Crystal & Symmetry & System & Method & Volume [Å^3/atom] & measured \\
\hline
Ca(N3)2 & I422 & - & DFT (r2SCAN) & 13.2 & - \\
Ti$_3$Fe$_3$Si$_2$B & P$\bar{6}$2m & - & DFT (r2SCAN) & 12.1 & - \\
La$_2$AlO$_3$N & I4mm & - & DFT (r2SCAN) & 13.0 & - \\
ZnCo3O4 & Pmn21 & - & DFT (r2SCAN) & 11.7 & - \\
InOCl & R-3m & - & HSEsol & 17.9 & - \\
Cs$_6$TeI$_2$ & Fm$\bar{3}$m & - & DFT (PBE) & 79.0 & - \\
CoU$_2$O$_6$ & C2/c & - & r²SCAN+U & 12.8 & - \\
KGdF$_4$ & P$\bar{6}$ & - & DFT (r2SCAN) & 14.0 & - \\
Np$_2$SbO$_2$ & I4/mmm & - & DFT (PBE) & 18.8 & - \\
FeSi2 & Fm-3m & - & DFT (PBE) & 13.0 & FeSi2 (P4/mmm): volume = 12.88 Å³/atom (diffraction) \\
ThHf2Te6 & P-31m & - & r²SCAN+rVV10 & 34.0 & - \\
Li$_2$SbO$_4$ & Imma & - & DFT (PBE) & 11.3 & - \\
RbNaTiO3 & Cmcm & - & r²SCAN+rVV10 & 14.7 & - \\
CoZnGa$_2$ & P4$_2$/mnm & - & r²SCAN+rVV10 & 14.9 & - \\
NiAs-type MoN & P6$_3$/mmc & - & DFT (r2SCAN) & 10.0 & MoN (P63mc): volume = 10.01 Å³/atom (diffraction) \\
Mn5GaO8 & I-4m2 & - & DFT (r2SCAN) & 11.0 & - \\
NaGdHgF$_6$ & P3 & - & DFT (r2SCAN) & 12.7 & - \\
NaAg3O2 & Ibam & - & DFT (PBE) & 16.6 & volume = 16.00 Å³/atom (diffraction) \\
CsClO$_4$ & P4$_2$/nmc & - & DFT (r2SCAN) & 20.1 & CsClO4 (F-43m): volume = 21.01 Å³/atom (diffraction) \\
Ba4As2O & Cmce & - & r²SCANh & 33.0 & - \\
LaOsBe$_{12}$ & Fm$\bar{3}$c & - & r²SCAN+rVV10 & 11.1 & - \\
Ti3Tc & Fm-3m & - & DFT (r2SCAN) & 16.0 & - \\
rhombohedral K$_2$Sn$_2$O$_3$ & - & - & r²SCAN+rVV10 & 20.7 & volume = 21.28 Å³/atom (diffraction) \\
Mg$_6$O$_5$(OH)$_2$ & R$\bar{3}$m & - & r²SCAN+rVV10 & 8.7 & - \\
Cs3NiO2(O2)2 & P-1 & - & r²SCAN+U & 23.7 & - \\
Mn$_2$VO$_4$ & P4$_1$ & - & r²SCAN+U & 11.4 & - \\
Na5FeO3 & Cm & - & DFT (r2SCAN) & 17.4 & - \\
RbCr$_5$Te$_2$Se$_6$ & C2/m & - & DFT (r2SCAN) & 23.8 & - \\
LiBaP$_7$ & P2$_1$3 & - & r²SCANh & 26.4 & - \\
KC$_2$N$_3$ & P$\bar{6}$2m & nonmagnetic calculation & DFT (r2SCAN) & 13.4 & KC2N3 (P21/c): volume = 17.37 Å³/atom (diffraction) \\
AgSbSe$_2$ & P$\bar{3}$m1 & - & HSEsol & 23.3 & - \\
Nb$_2$V$_3$Ir & P6$_3$/mmc & - & DFT (r2SCAN) & 15.2 & - \\